hexagonal zinc sulfide was studied in DFT-PBEsol, where its atomic volume equals 19.2 A^3/atom. As measured, it has a volume of 19.81 Å³/atom (diffraction).

hafnium disulfide (P21/c) was studied in DFT-PBE, where its calculated direct gap Eg,dir equals 1.120 eV.

Within DFT-r2SCAN, C15 TaV2 (Fd-3m) is found to have an atomic volume of 14.9 A^3/atom. Experiment gives TaV2 (Fd-3m) a volume of 15.29 Å³/atom (diffraction).

Within DFT-PBE, LaMgBN (P4/nmm) is found to have an enthalpy of formation of -0.67 eV atom⁻¹.

SiGe (Pmma) ((001) biaxial strain, ε = -1.5%) was studied in Tersoff (force field), where its atomic volume equals 20.9 A^3/atom.

tantalum nitride (I41md) was studied in DFT-PBE, where its atomic volume equals 10.9 A^3/atom. In experiments on TaN (P6/mmm), the volume is 11.28 Å³/atom (diffraction).

Within PET-OMAD-S (machine-learned potential), Ti2TaAl5 (P4/mmm) is found to have an enthalpy of formation of -0.34 eV atom⁻¹.

Nb2ZrC3 (P-3m1) was studied in DFT-PBEsol, where its density of states within about 0.2 eV of the Fermi energy equals 0.307 states/eV per atom, its polarization-averaged intraband plasma energy equals 5.614 eV, its basal-plane Drude plasma energy ħω_p equals 5.684 eV, its Drude plasma frequency for light polarized along c equals 5.471 eV, its ρ × λ (directional average) equals 10.67 10⁻¹⁶ Ω m² and its product of resistivity and electron mean free path in the ab plane equals 10.40 10⁻¹⁶ Ω m².